DFT results

- MgAgZn₂ [Fm-3m]: DFT-PBE mean atomic volume 16.5 A^3/atom
- In₃GaTe₂Se₂ [P3m1], under biaxial strain of +2.4% in the (0001) plane: DFT (LDA) mean atomic volume 31.1 A^3/atom
- Cd₃SSeTe [Imm2]: DFT-PBE mean atomic volume 30.6 A^3/atom
- Rh₂NiAgAl₁₂ [I4/mmm], at p = 4 GPa: DFT (r2SCAN) mean atomic volume 14.5 A^3/atom
- orthorhombic silicon(IV) sulfide [Ibam], ε_[010] = -0.75%, uniaxial: PBE+D3(BJ) mean atomic volume 23.6 A^3/atom; vs experimental value: unstrained SiS2 (Ibam): volume 24.65 Å³/atom (diffraction)
- NbTi₃Si₂Ge₂ [Pm]: PET-MAD-S 1.6 (machine-learned potential) mean atomic volume 15.7 A^3/atom
- CrMoO6 [P4/mmm], at 7.5 GPa: PET-MAD-S 1.6 (machine-learned potential) mean atomic volume 12.3 A^3/atom
- germanium(IV) selenide (GeSe₂) [I-42d], ε_[001] = +4.5%, uniaxial: DFT-PBE mean atomic volume 29.2 A^3/atom